Computed values

| formula | symmetry | system | method | mean atomic volume [A^3/atom] | experiment |
|---|---|---|---|---|---|
| Ti2ZrHf3N6 | No. 2 | - | PET-OMat-S (machine-learned potential) | 11.1 | - |
| Mo2VHf | No. 10 | - | SevenNet-l3i5 (machine-learned potential) | 16.6 | - |
| CuAuCo | No. 156 | 7.5 GPa | EAM (force field) | 13.0 | - |
| Hf3Ge3N8 | R3 | - | PET-OMat-S (machine-learned potential) | 13.6 | - |
| AlB5N4P2 | No. 8 | 2 GPa | rev-vdW-DF2 | 11.7 | - |
| BrF3 | Cmc21 | +2% uniaxial strain along [001] | rev-vdW-DF2 | 15.7 | unstrained BrF3 (Cmc21): volume 16.07 Å³/atom (diffraction) |
| PbTiCa2O6 | No. 225 | - | PBE+U | 13.4 | - |
| Cd2SeTe | R3m | -1.5% biaxial strain in the (0001) plane | Stillinger-Weber (force field) | 30.1 | - |
| AlYN2 | No. 123 | - | PBE | 12.2 | - |
| rhenium hexachloride | No. 148 | uniaxial strain ∥ [0001]: -2% | rev-vdW-DF2 | 23.3 | - |
| zinc telluride | - | -1% (111) biaxial strain | LDA | 26.3 | unstrained ZnTe (F-43m): volume 28.22 Å³/atom (diffraction) |
| rock-salt SnP | Fm-3m | +4.5% uniaxial strain along [001] | SCAN | 22.1 | - |